Bi (#194) by LDA -> mean atomic volume 29.3 A^3/atom [experimental value: Bi (R-3m): volume 35.39 Å³/atom (diffraction)]
hcp Ta (P63/mmc) by PBEsol -> mean atomic volume 18.0 A^3/atom [experimental value: Ta (P-421m): volume 18.44 Å³/atom (295 K, diffraction)]
WNbO4 (#113) by CHGNet 0.3.0 (machine-learned potential) (remark: doubtful: it relaxed to a cell whose proportions differ from the given one's by over 8%) -> mean atomic volume 12.6 A^3/atom
W2S3Se (P3m1), at 3 GPa by LDA -> mean atomic volume 16.8 A^3/atom
wurtzite CuI (#186) by PBEsol -> mean atomic volume 26.2 A^3/atom [experimental value: volume 28.51 Å³/atom (diffraction)]
RuPdZnPb (P4mm), -0.8% biaxial strain in the (001) plane by PBE -> mean atomic volume 17.0 A^3/atom
Ga3Al2P4As (#8) by GFN1-xTB (tight binding) -> mean atomic volume 22.2 A^3/atom
PbHgS2 (#166), under 8 GPa pressure by r²SCAN -> mean atomic volume 21.5 A^3/atom
Hf3Ti3C4 (P3m1) by PBEsol -> mean atomic volume 13.5 A^3/atom
PdCuAuAl (#216), under 5 GPa pressure by LDA -> mean atomic volume 13.7 A^3/atom
OsPAs (#31) by PBE -> mean atomic volume 16.1 A^3/atom
4H-SiC (P63mc) by PBE -> mean atomic volume 10.5 A^3/atom [experimental value: SiC (24-layer polytype, R3m): volume 10.37 Å³/atom (diffraction)]